HSE06@PBE gives a two-dimensional crystal of BrPZn2 (remark: doubtful) an EA of 3.61 eV.
GGA-PBEsol predicts that Mn2O5Sr2 in P4/mmm, tetragonal (started as Cmmm) (remark: not the ground state) has a net magnetization of 0.77 Bohr magnetons per atom.
PET-OMat-S (machine-learned potential) gives Fe2SbTe in P-6m2, hexagonal a second-order elastic constant C44 of 51.20 GPa, a polycrystalline Poisson's ratio ν (Hill average) of 0.074, a polycrystalline longitudinal sound velocity of 3.510 km s⁻¹, a S-wave velocity of the polycrystalline material of 2.381 km s⁻¹ and a Debye temperature from elastic wave velocities of 294.0 K.
PET-OMAD-S (machine-learned potential) gives CSZr2 MAX phase a V/N of 15.0 Å³ per atom. Experiment gives it a volume of 15.12 Å³/atom (diffraction).
PET-OMat-S (machine-learned potential) gives CaS3 in Pmm2, orthorhombic a ΔHf of -0.81 eV/atom.
EAM (force field) predicts that AlAuCu2 in Fm-3m, cubic has a V/N of 14.2 Å³ per atom.
GGA-PBEsol predicts that Cu3Ni in I4/mmm, tetragonal (-1% uniaxial strain along [100]) has a V/N of 11.0 Å³ per atom.
MS2 gives FeMo2 in P-3m1, trigonal (P-3m1 order with 50% unlike pairs) a net magnetization of 0.85 Bohr magnetons per atom.
GGA-PBEsol predicts that Ti2CO in R-3m (-1% biaxial strain in the (11-20) plane) has a V/N of 9.7 Å³ per atom.
PET-OMAD-S (machine-learned potential) predicts that BaHfInSn2 in Cmmm, orthorhombic has a lowest ω_opt(Γ) (< 0 if imaginary) of -25.66 cm⁻¹.
TPSS predicts that CeO4P in P6222, hexagonal has a calculated bandgap energy of 0.00 eV.
PET-OMat-S (machine-learned potential) predicts that InN6Sc2Y3 in Cm, monoclinic has a bulk modulus of 165 GPa.
AM05 gives MAX-phase GaNV2 a density of states N(E) averaged over approximately EF ± 0.2 eV of 0.775 states/eV per atom.
LDA gives AgRb5Te3 in P-62m, hexagonal a V/N of 42.3 Å³ per atom.
SevenNet-l3i5 (machine-learned potential) predicts that CGeSn2 in P-4m2, tetragonal has a V/N of 22.3 Å³ per atom.
GGA-PBEsol gives Mo2W3 in Fmmm, orthorhombic (-3.6% biaxial strain in the (100) plane) a cell parameter a of 3.243 Å, a unit-cell parameter b of 4.289 Å, a lattice constant c of 21.47 Å, a ρ of 16.54 g/cm³, an avg. NN distance rNN of 2.687 Å and a distance from molybdenum to the closest atom in its first coordination shell of 2.686 Å.